Ti₂Ni₅Pt (space group Cmcm) by PBEsol, at 300 K with vibrations → volume at 300 K with vibrations by PBEsol 12.05 Å³ per atom
Li₃RuRh (space group R3m) by r2SCAN → formation energy 0.0 eV per atom
La₃Ir₉Pb₂B₄ (space group C2/m), non-spin-polarized by r2SCAN → shear modulus 43 GPa, Young's modulus 119 GPa
Pd₃Cu₃Al₂ (space group Pn3̄m) by r2SCAN → formation energy -0.5 eV per atom
Ba2PbHfO6 (space group Fm-3m) by HSE06 → computed least direct gap 4.07 eV, density 8.37 g/cm³, energy above competing phases 0 meV/atom
Mn₂FeCl₆ (space group Pnnm) by r2SCAN → largest atomic moment 4.40 μB, magnetisation 0.00 T, lead of parallel spins over the best other order -59 meV per magnetic atom
rock-salt europium(II) telluride (space group Fm3̄m) by r2SCAN+rVV10 → largest atomic moment 6.89 μB, magnetisation 1.18 T, lead of parallel spins over the best other order 11 meV per magnetic atom [measured: ordered moment 6.94 μB (NaCl type, for Eu, extrapolated to 0 K)]
Ba2EuO3 (space group R-3m) by r2SCAN+rVV10 → volume 19 Å³ per atom
La₂Pt₂Pb (space group P4/mbm) by r2SCAN → net magnetic moment 0.0 μB per atom
scandium oxyfluoride (space group I4₁md) by r2SCAN → density 3.19 g/cm³, energy above competing phases 151 meV/atom, cohesive energy 6.51 eV/atom
NaMn3SbO6 (space group C2) by r2SCAN+U (remark: the magnetic order is undecided) → largest atomic moment 4.22 μB, magnetisation 0.43 T, lead of parallel spins over the best other order -34 meV per magnetic atom
GdPtPb (space group P6̄2m) by r2SCAN → formation energy -0.9 eV per atom
C₄S₆ (space group P2₁/c) by HSE06 → computed band gap 2.4 eV
Ba(NH2)2 (space group I4mm) by r2SCAN → net magnetic moment 0.0 μB per atom
NiSO4 (space group Cmcm) by r2SCAN+rVV10 → net magnetic moment 0.0 μB per atom
TiSi5O12 (space group I222) by r2SCAN → formation energy -3.0 eV per atom
ordered ZnTe₀.₅S₀.₅ (space group Pmc2₁) by r2SCAN+rVV10 → formation energy -0.7 eV per atom
CsTlSe (space group C2/m) by r2SCAN+rVV10 → bulk modulus 20 GPa
half-Heusler lithium magnesium nitride, non-spin-polarized by r2SCAN → density 2.47 g/cm³, cohesive energy 3.47 eV/atom [measured: LiMgN (antifluorite type): density 2.41 g/cm³]
KLiWO4 (space group P63) by PBE → net magnetic moment 0.0 μB per atom
ordered Hf₀.₅Zr₀.₅O₂ (space group P2₁) by HSE06 → computed band gap 5.7 eV
NiAlF₆ (space group P4/mmm) by r2SCAN+U (remark: the magnetic order is undecided) → net magnetic moment 0.1 μB per atom
K₂NaCrF₆ (space group Fm3̄m) by r2SCAN+rVV10 → volume 14 Å³ per atom [measured: volume 14.17 Å³/atom (293 K, diffraction)]
TiTaVB₆ (space group P6mm) by PBE → density 7.45 g/cm³, energy above competing phases 11 meV/atom, cohesive energy 7.09 eV/atom, states at Fermi level 0.28 per eV per atom